Calculated properties

## Mn3Co4Ge (space group P4/mmm)
PBEsol+DMFT results
theoretical band gap: 0.00 eV

## rhombohedral FrCrF6 (space group R-3m), ferromagnetic (0001) planes stacked antiferromagnetically
DFT (PBEsol) results
net magnetic moment: 0.00 μB/atom

## CaFe7O12 (space group Im-3), on the lattice of CaZn7O12
DFT (PBEsol) results
density of states within about 0.4 eV of the Fermi level: 0.977 states/eV per atom
spin polarisation near the Fermi level: -65.90 %
largest spin moment on one atom: 2.820 μB

## Co3Cu5 (space group P4mm)
MS-PBEl results
net magnetic moment: 0.67 μB/atom

## alpha-tetrathiafulvalene (C6H4S4) (space group P21/c), under 4 GPa
r2SCAN+D3(BJ) results
lattice constant a: 6.970 Å
lattice constant b: 3.596 Å
lattice constant c: 12.98 Å
density: 2.123 g/cm³
mean distance to the nearest neighbour: 1.302 Å
shortest distance from C to its first shell of neighbours: 1.077 Å
expt.: C6H4S4 (P21/c): a = 7.352, b = 4.018, c = 13.901 Å (single crystal, 290 K, single-crystal X-ray diffraction, on the paper's own axes)

## monoclinic C6H3F3 (space group C2/c), under 1 GPa
rVV10 results
mean electron effective mass: 2.84 m_e

## IrBO3 (space group R-3c)
DFT (r2SCAN) results
remark: without LO-TO splitting
highest zone-center phonon frequency: 1300 cm-1

## tetragonal ordered MgSn0.5Si0.5N2 (space group I-4)
MACE-MPA-0 (machine-learned potential) results
remark: without LO-TO splitting
highest zone-center phonon frequency: 700 cm-1